[DFT (PBEsol)] ordered Ga0.375Al0.625N (#156): lattice parameter along the a axis = 3.138 angstrom, unit-cell parameter c = 20.26 angstrom
[WC] ZnSiO3(001) (#12), thickness t = 11.0 Å (remark: doubtful: it includes the strain energy of another functional's geometry): surface energy σ = 0.87 J m-2
[DFT (PBE)] Li2NbBiO6 (R-3), (11-20) surface, 7.8 Å film: valence band maximum below the vacuum level = 6.88 eV
[r2SCAN meta-GGA] Ag2Mg4Ga2Se7S (Pm): E_form = -1.02 eV atom⁻¹
[r2SCAN meta-GGA] NbVO5 (Cm), (010) surface, 7.4 Å film: E_vac − E_CBM = 4.96 eV
[DFT (PBEsol)] HfTiO4 (P21): E_form = -3.37 eV atom⁻¹; vs experimental value: HfTiO4 (orthorhombic alpha-PbO2 type, disordered, Pbcn): formation enthalpy = -2034 kJ/mol (powder, 298 K, oxide-melt solution calorimetry with tabulated oxide enthalpies)
[DFT-LDA] ordered Zr0.5Ti0.5GeSi (#5), Al(Si) center (10-fold site), 12.5% Al-doped: average DOS within approximately ±0.4 eV of the Fermi level = 0.392 states/eV per atom
[PET-OMat-S (machine-learned potential)] fcc Au, Pt(Au) center, substitution level 1/27: substitution energy = -0.04 eV
[DFT (PBE)] Cs2PtCl6 (#225), S(Cl) center, substitution level 1/24: lattice parameter along the a axis = 10.60 angstrom, average distance from the dopant site to its nearest neighbor = 2.282 angstrom, ΔV/V (per-atom volumes) = 0.106 %
[DFT-LDA] D023 HfAl3 (I4/mmm), (100) surface, 3.9 Å film: ⟨dNN⟩ = 2.675 angstrom, film thickness measured between the outermost atomic centers = 2.794 angstrom, minimum interatomic distance = 2.566 angstrom
[HSE06@PBE] Cd2MgSeTe2(11-20) (#156), thickness t = 9.1 Å: valence band maximum below the vacuum level = 6.08 eV
[DFT-LDA] CoAgCu(110) (#107), thickness t = 5.5 Å: work function = 4.92 eV
[DFT (PBE)] Ca2N (#166): lattice parameter along the a axis = 3.609 angstrom, unit-cell parameter c = 19.26 angstrom, ρ = 2.159 g/cm³, ⟨dNN⟩ = 2.432 angstrom, minimum interatomic distance = 2.432 angstrom; vs experimental value: a = 3.638 Å (anti-CdCl2 type)
[DFT (PBE)] α-Fe(001), thickness t = 4.3 Å: magnetic moment = 2.84 Bohr magnetons per atom
[DFT (PBEsol)] B2NP (#160): lowest optical-branch frequency at the BZ center (negative for an imaginary mode) = 289.3 1/cm
[PBE+D3(BJ)] Cd2HgCl6 (#12), two-dimensional (2D) nanosheet, number of layers: 2: theoretical electronic band gap = 2.74 eV
[PET-OMat-S+D3(BJ) (machine-learned potential)] BiSbTe3 (#12), two-dimensional (2D) nanosheet, number of layers: 2: energy of cleavage = 0.41 J m-2
[rVV10] SnCuO2 (#99), In(Cu) center, substitution level 1/8: average DOS within approximately ±0.4 eV of the Fermi level = 0.272 states/eV per atom
[PBE0@PBE] Sb2Te3 (#62), two-dimensional (2D) nanosheet, number of layers: 2: theoretical electronic band gap = 1.43 eV; vs experimental value: Sb2Te3 (phase not stated): band gap = 0.3 eV (approximate value, p-type)
[rSCAN] moncheite (PtTe2) (remark: doubtful): average DOS within approximately ±0.4 eV of the Fermi level = 0.350 states/eV per atom
[MACE-MPA-0+D3(BJ) (machine-learned potential)] La3YO4I4 (I4mm): E_form = -3.09 eV atom⁻¹
[DFT (PBEsol)] ZrTiNbN3(11-20) (#156), thickness t = 6.2 Å: surface energy σ = 2.71 J m-2
[DFT-LDA] ordered In0.5Ga0.5As0.5Sb0.5 (#160), P(As) center, biaxially strained by +1.5% in the ordered crystal's own (0001) plane, 1 out of 7: average DOS within approximately ±0.4 eV of the Fermi level = 0.119 states/eV per atom
[r2SCAN meta-GGA] zincblende InP(110) (#216), thickness t = 6.2 Å: theoretical electronic band gap = 0.81 eV; vs experimental value: bulk InP (zincblende, F-43m): band gap = 1.34 eV (300 K)